VNi5 in #123 was studied in MACE-MPA-0 (machine-learned potential), where its atomic volume equals 11.2 A^3/atom.
Within LDA, SnBrI3 in #4 (pressure: 2 GPa) is found to have an atomic volume of 35.2 A^3/atom.
Li4SnSiS6 in #8 was studied in SevenNet-0+D3(BJ) (machine-learned potential), where its atomic volume equals 20.1 A^3/atom.
Ti4AgC2Sb in P-6m2 was studied in vdW-DF2, where its formation energy from the elements equals -0.51 eV atom⁻¹.
Within PBEsol, Y3Zr3Sb2As4 in #2 is found to have a formation energy from the elements of -1.21 eV atom⁻¹.
Within PBEsol, SbO2At in #63 is found to have a N(E) within ~0.2 eV of E_F of 0.504 states/eV per atom.
Within M05, InGaAs2 in Cm is found to have a calculated energy gap of 1.34 eV. In the lab, Ga0.5In0.5As (alloy, F-43m) shows a band gap of 0.81 eV.
Within r2SCAN, BeCd2ZnTe4 in #160 is found to have a lowest zone-center optical phonon frequency (negative if imaginary) of 27.01 cm^-1.
Within r2SCAN, TiCu3Al2 in #123 is found to have an elastic constant C13 of 118.2 GPa, an elastic constant C33 of 176.7 GPa, an elastic constant C44 of 111.5 GPa, a largest atomic spin magnetic moment of 0.719 μB, a ν_VRH of 0.279 and a v_L (polycrystal) of 6.214 km/s.
Within r2SCAN, Co4PtNi in P6/mmm (remark: without LO-TO splitting) is found to have a maximum zone-center phonon frequency (no LO-TO splitting) of 292 cm^-1.
Within MS1, K2Ag2ThS4 in #12 is found to have a formation energy from the elements of -1.23 eV atom⁻¹.
Within rVV10, Mo2TiTe6 in #12 is found to have a G_Hill of 17.68 GPa, a VRH-averaged elastic modulus E of 46.04 GPa and a ν_VRH of 0.302.
Within r2SCAN, Li4AuI2Cl in P2/m (remark: without LO-TO splitting) is found to have a maximum zone-center phonon frequency (no LO-TO splitting) of 354 cm^-1.
Within PBEsol, AgMg3Zn2 in #38 is found to have a K_0 of 59 GPa.
AlBAsSb in #25 was studied in BEEF-vdW, where its lowest zone-center optical phonon frequency (negative if imaginary) equals 84.30 cm^-1.
YZrBi in #139 (constrained to the ScZrBi lattice) was studied in HSE06, where its calculated energy gap equals 0.00 eV.
Within PBEsol, Mo3Rh2Co in #187 (pressure: 2 GPa) is found to have an atomic volume of 13.7 A^3/atom.
Mo3SnS6Se2 in #156 was studied in GFN1-xTB (tight binding) (remark: doubtful: it relaxed to a cell whose proportions differ from the given one's by over 8%), where its calculated energy gap equals 0.11 eV.
orthorhombic lanthanum scandate in #62 was studied in SevenNet-0 (machine-learned potential), where its atomic volume equals 13.6 A^3/atom. In experiments on it, the volume is 13.31 Å³/atom (diffraction).
Cd2Pb2SSe3 in #156 was studied in WC, where its calculated energy gap equals 0.91 eV.
Within r2SCAN, Mg4HgS5 in R3m is found to have an atomic volume of 23.3 A^3/atom.
TaVCu6Zn4 in #139 (shear strain of +1.2% between the [110] and [001] directions) was studied in PBEsol, where its lowest zone-center optical phonon frequency (negative if imaginary) equals 85.76 cm^-1.
CdSnSe2 in #12 was studied in r2SCAN, where its N(E) within ~0.4 eV of E_F equals 0.157 states/eV per atom.
MgHfCu2Ga2 in #164 was studied in HSE06 (remark: doubtful: it includes the strain energy of another functional's geometry), where its formation energy from the elements equals -0.34 eV atom⁻¹.